We ran DFT (PBEsol) on rutile HfO2 (initial structure: Imma) and found that its E − E(Pa-3) is -104.2 meV per atom. We ran LAK on Nb5Hf3C2N6 (Amm2) ((001) biaxial strain, ε_∥ = +2%, ε_⊥ = 0) and found that its density of states within about 0.4 eV of the Fermi energy is 0.315 states/eV per atom. We ran TPSS on CuPF4 (R-3m) and found that its formation energy from the elements is -1.24 eV atom⁻¹. We ran rVV10 on Sn5Cd3O8 (Cm) (+1.2% biaxial strain in the (001) plane) and found that its longest Cd bond length in the first coordination shell is 2.736 Å and its strain along the (001) plane normal is -2.124 %. When Ni2Co2As3P (Pmm2) (external pressure of 15 GPa) is calculated with PET-MAD-S 1.6 (machine-learned potential), the mean atomic volume is 12.3 Å^3/atom. When TaSi4C3Ge2 (P3m1) is calculated with DFT-LDA, the density of states within about 0.2 eV of the Fermi energy is 0.377 states/eV per atom. We ran DFT-LDA on Au2ClBr (R-3m) and found that its density of states within about 0.2 eV of the Fermi energy is 0.365 states/eV per atom, its average Fermi velocity is 4.297 10⁵ m/s, its elastic stiffness c11 is 89.74 GPa, its elastic stiffness c12 is 90.53 GPa, its elastic stiffness c13 is 73.69 GPa and its elastic stiffness c33 is 67.76 GPa. When SnBaO3 (R32) is calculated with MACE-MPA-0 (machine-learned potential), the formation energy from the elements is -2.11 eV atom⁻¹. We ran PET-OMAD-S (machine-learned potential) on WHf3CN3 (P4mm) (remark: without LO-TO splitting) and found that its highest optical phonon frequency at Γ is 625 cm⁻¹. When NiCrPd2O4 (P2/m) is calculated with DFT (PBEsol), the mean atomic volume is 10.7 Å^3/atom. When Ca2FeMoO6 (P21/c) is calculated with DFT (PBEsol) (remark: doubtful), the lattice parameter a is 5.293 Å, the cell parameter along the b axis is 5.376 Å, the c lattice constant is 9.177 Å, the ρ_calc is 5.089 g/cm^3, the nearest-neighbor distance averaged over all atoms is 2.002 Å and the conventional unit cell angle β is 125.0 °. Measurements on Ca2FeMoO6 (P21/c) find b = 5.522 Å (295 K, powder diffraction, on the paper's own axes). We ran DFT (PBE) on rock-salt NaBr (external pressure of 3 GPa) and found that its orientationally averaged effective hole mass (harmonic average) is 0.889 m_e.